{"compound": "cubic MnVCs2F6", "space_group": "Fm-3m, #225", "system": "on the lattice of Rb2VMnF6", "method": "PBEsol", "largest atomic spin magnetic moment [Bohr magnetons]": 4.357}
{"compound": "trigonal VMnInF6", "space_group": "P312, #149", "method": "PBEsol+SOC", "largest atomic spin magnetic moment [Bohr magnetons]": 4.523, "magnitude of the largest atomic orbital magnetic moment [Bohr magnetons]": 0.115}
{"compound": "Ba2IrZnO6", "space_group": "Fm-3m", "system": "at 12 GPa", "method": "r2SCAN", "remark": "not the ground state", "largest atomic spin magnetic moment [Bohr magnetons]": 1.286}
{"compound": "tetragonal AgOsO4", "space_group": "I-4, #82", "method": "N12-SX", "largest atomic spin magnetic moment [Bohr magnetons]": 0.550}
{"compound": "ErOF", "space_group": "R-3m", "method": "r²SCAN0", "largest atomic spin magnetic moment [Bohr magnetons]": 2.980}
{"compound": "monoclinic TaNi2PO7", "space_group": "Cm, #8", "method": "PBEsol+SOC", "remark": "not the ground state", "largest atomic spin magnetic moment [Bohr magnetons]": 1.598, "magnitude of the largest atomic orbital magnetic moment [Bohr magnetons]": 0.187}
{"compound": "orthorhombic In3VO4Cl4", "space_group": "Fmm2, #42", "method": "r²SCAN+D3(BJ)-ATM", "largest atomic spin magnetic moment [Bohr magnetons]": 1.633}
{"compound": "Pr2Sn2O5S2", "space_group": "I4/mmm", "system": "on the lattice of Pr2Ti2O5S2", "method": "r2SCAN", "largest atomic spin magnetic moment [Bohr magnetons]": 1.848}
{"compound": "Na3MnH6", "space_group": "R-3", "system": "-3.6% biaxial strain in the (11-20) plane", "method": "r2SCAN", "largest atomic spin magnetic moment [Bohr magnetons]": 1.661, "E(ε) − E(0) [meV atom⁻¹]": 6.822, "average in-plane normal stress (+ tensile, − compressive) [GPa]": -3.008}
{"compound": "Fe3Cd", "space_group": "Cmmm", "method": "HSE06", "remark": "doubtful: a reported test of magnetic order or of stability may not show what is said of it", "largest atomic spin magnetic moment [Bohr magnetons]": 3.196}
{"compound": "rhombohedral CrSbF6", "space_group": "R-3, #148", "system": "+3% shear strain between [1-100] and [0001]", "method": "DD-r²SCANH", "largest atomic spin magnetic moment [Bohr magnetons]": 2.614}
{"compound": "monoclinic TiCrNaS4", "space_group": "Cm, #8", "system": "at 2.5 GPa", "method": "PBEsol", "largest atomic spin magnetic moment [Bohr magnetons]": 2.515}
{"compound": "triclinic RhO2F6", "space_group": "P-1, #2", "system": "at 8 GPa", "method": "HISS", "largest atomic spin magnetic moment [Bohr magnetons]": 1.275}
{"compound": "CuCrO2", "space_group": "Cmcm", "method": "HSE06", "remark": "doubtful", "largest atomic spin magnetic moment [Bohr magnetons]": 2.613, "observed": "CuCrO2 (R-3m): ordered moment = 2.8 μB (single crystal, for Cr, 5 K, neutron diffraction)"}
{"compound": "tetragonal CoKO2", "space_group": "P4/nmm, #129", "method": "B3LYP", "remark": "not the ground state", "largest atomic spin magnetic moment [Bohr magnetons]": 2.873}
{"compound": "rhombohedral FeBiB2O6", "space_group": "R-3, #148", "system": "on the lattice of YFeB2O6", "method": "r²SCAN+rVV10", "largest atomic spin magnetic moment [Bohr magnetons]": 4.091}
{"compound": "monoclinic Fe2MgO3", "space_group": "C2/m, #12", "system": "at 4.5 GPa", "method": "r²SCAN+rVV10", "remark": "not the ground state", "largest atomic spin magnetic moment [Bohr magnetons]": 3.475}
{"compound": "NaNiO2", "space_group": "P21/c", "system": "+4.5% shear strain between [100] and [010]", "method": "HSE06", "largest atomic spin magnetic moment [Bohr magnetons]": 0.894, "E(ε) − E(0) [meV atom⁻¹]": 3.823, "τ_shear [GPa]": 2.799, "observed": "unstrained NaNiO2 (monoclinic Jahn-Teller distorted layered structure, C2/m): ordered moment = 1 μB (powder, for Ni, neutron diffraction)"}
{"compound": "rhombohedral FeAsF6", "space_group": "R-3, #148", "method": "LDA+U", "remark": "not the ground state", "largest atomic spin magnetic moment [Bohr magnetons]": 4.206}
{"compound": "cubic OsCeNaH6", "space_group": "F-43m, #216", "system": "at 8 GPa", "method": "PBEsol", "largest atomic spin magnetic moment [Bohr magnetons]": 0.809}
{"compound": "cubic NbV", "space_group": "Fd-3m, #227", "system": "on the lattice of TaNb", "method": "PBEsol", "remark": "doubtful", "largest atomic spin magnetic moment [Bohr magnetons]": 0.229}
{"compound": "rhombohedral GdNaSe2", "space_group": "R-3m, #166", "method": "mTASK", "largest atomic spin magnetic moment [Bohr magnetons]": 6.803}
{"compound": "wolframite-type nickel molybdate", "system": "+2% biaxial strain in the (010) plane, other dimensions held", "method": "PBEsol", "remark": "not the ground state", "largest atomic spin magnetic moment [Bohr magnetons]": 1.503, "E(ε) − E(0) [meV atom⁻¹]": 9.916, "average in-plane normal stress (+ tensile, − compressive) [GPa]": 7.395, "observed": "unstrained NiMoO4 (C2/m): ordered moment = 1.62 μB (for Ni, 1.5 K, neutron powder diffraction)"}
{"compound": "rhombohedral HfMnCl6", "space_group": "R-3, #148", "method": "PBEsol", "remark": "doubtful: two programs disagree under PBEsol", "largest atomic spin magnetic moment [Bohr magnetons]": 4.403}